| formula | space group | case | method | remark | calculated VBM–CBM gap [eV] | lab value |
|---|---|---|---|---|---|---|
| ordered Mg0.5Zn0.5O | P4/mmm, tetragonal | - | GW (G₀W₀@PBE) | - | 3.48 | Mg0.5Zn0.5O (alloy): band gap = 4.5 eV (film, metastable solid solution) |
| fluorite-type cobalt disilicide (110) surface | Fm-3m, cubic | 5.6 Å film | DFT-LDA | - | 0.00 | - |
| Al2Cu (001) surface | P2/m, monoclinic | 19.6 Å film | r²SCAN+rVV10 | - | 0.00 | bulk Al2Cu (Al2Cu type, I4/mcm): band gap = 0 eV (a metal, no gap) |
| ordered CsAgI1.5Cl1.5 | Fmm2, orthorhombic | - | SCAN | - | 0.27 | - |
| elemental chromium (110) surface | Im-3m, cubic | 10.0 Å film | DFT (PBEsol) | doubtful | 0.00 | bulk Cr (Im-3m): band gap = 0 eV (a metal, no gap) |
| wurtzite magnesium selenide (10-10) surface | P63mc, hexagonal | 14.6 Å film | HSE06@PBE | - | 3.55 | bulk MgSe (zinc blende, F-43m): band gap = 4.05 eV (300 K) |
| YNiPt4 | Cmmm | - | r2SCAN meta-GGA | - | 0.00 | - |
| InP | - | (110) film, about 8 Å thick, with N for the outermost P | HSE06@PBE | doubtful: the k-points may have missed a band edge, or a crossing of bands | 0.35 | - |